TaNb2TiN4 (R3m, rhombohedral); PET-MAD-S 1.6 (machine-learned potential); VRH shear modulus G 103.4 GPa; modulus of elasticity (Hill average) 272.3 GPa; elastic stiffness c11 360.5 GPa; elastic stiffness c12 159.6 GPa; elastic stiffness c13 206.2 GPa; elastic stiffness c33 369.3 GPa
Mg3ZnO4 (Pm-3m, cubic), uniaxial strain ε = -4.5% along [111]; GGA-PBE; a-axis lattice constant 4.238 Å; density 4.423 g cm⁻³; average nearest-neighbor distance 2.119 Å; shortest Mg–X distance (X in the first shell) 2.119 Å; d_max from Mg to its first coordination shell 2.119 Å; average transverse strain 0.970 %
WTe2, 2D slab, in-plane uniaxial ε = -0.8%, ⊥ shortest lattice translation; GGA-PBE; minimum optical phonon frequency ω_min at the Γ point (imaginary modes negative) 118.2 cm⁻¹
Cu (Fm-3m, cubic); revPBE; mean atomic volume 12.3 Å³/atom; vs observed: volume = 11.81 Å³/atom (diffraction)
zinc-blende BP (F-43m), +2.25% biaxial strain in the (001) plane; PET-OMat-S (machine-learned potential); strain energy 12.33 meV/atom; mean biaxial stress (tension positive) 7.305 GPa
2H-PbI2; PBEsol+D3(BJ); hole effective mass mh* harmonically averaged over directions 0.420 m_0
LaFeO3 (R-3c, rhombohedral), R3c before relaxation; GGA-PBEsol; electronic density of states near the Fermi level (within about 0.2 eV) 0.492 states/eV per atom; spin polarization near the Fermi level -64.24 %; largest on-site spin moment 2.534 μB; structural energy difference relative to the R-3c form 0.02 meV/atom; vs observed: LaFeO3 (orthorhombic perovskite, Pnma): ordered moment = 4.6 μB (for Fe)
LaLuAl2O6 (I-42m), +3% biaxial strain in the (001) plane; GGA-PBEsol (remark: doubtful); hole effective mass mh* harmonically averaged over directions 1.373 m_0